Computed values

At the DD-r²SCANH with spin-orbit coupling level, NaBaTiTaO6 (R3m) shows a calculated band gap Eg of 4.09 eV.
According to HSE06, LiNbO3-type MgGeO3 has a calculated band gap Eg of 4.73 eV. When MgGeO3 (Pbca) is measured, the optical gap is 5.68 eV (polycrystal, 295 K, diffuse reflectance).